Calculated properties

Compound & Space group & System & Functional & Remark & Result & experiment \\
\hline
3R-CuInO$_2$ & - & vanadium replacing Cu, in the growth that favours it most & r²SCAN with HSE06 band edges & further charges may be stable & defect formation energy ΔH$_D$,q (q = +3, E$_F$ = E$_V$) 3.95 eV; defect formation energy ΔH$_D$,q (q = +2, E$_F$ = E$_V$) 3.09 eV; defect formation energy ΔH$_D$,q (q = +1, E$_F$ = E$_V$) 3.61 eV & - \\
Ba$_3$Sn$_2$P$_4$ & P2$_1$/c, No. 14 & - & r²SCAN+rVV10 & - & atomic volume 30.8 Å3/atom & volume = 30.63 Å³/atom (diffraction) \\
As$_2$O$_5$ & P4$_1$2$_1$2, No. 92 & point defect Cu$_\text{i}$ & r²SCAN with HSE06 band edges & further charges may be stable & free-to-bound emission linewidth at 300 K (electron capture in charge state +2) 0.55 eV & - \\
Ru$_7$B$_3$ & P6$_3$mc, No. 186 & - & r²SCAN & - & Ru–B nearest-neighbor distance 2.12 Å & - \\
defect chalcopyrite ZnGa$_2$Se$_4$ & - & point defect F$_\text{Se}$ & HSE06 & - & transition level (+1/-1) above E$_v$ 1.85 eV; transition level (+1/-1) below E$_c$ 0.66 eV & - \\
Mg$_3$ZnO$_4$ & P$\bar{4}$3m, No. 215 & point defect V$_\text{O}$ & r²SCAN with HSE06 band edges & further charges may be stable & free-to-bound emission linewidth at 300 K (electron capture in charge state +2) 0.61 eV & - \\
Ca$_3$In$_2$As$_4$ & Pnnm, No. 58 & point defect V$_\text{As}$, site 4g at 0.26 0.57 0 & r²SCAN+rVV10 with HSE06 band edges & - & no. of unpaired electrons for defect charge +1 0.00; no. of unpaired electrons for defect charge 0 1; no. of unpaired electrons for defect charge -1 0.00 & - \\
Lu$_{0.5}$Sc$_{0.5}$VO$_4$ & I4$_1$/amd, No. 141 & randomly mixed alloy & r²SCAN & - & average Lu–O bond length 2.31 Å; average Sc–O bond length 2.26 Å & - \\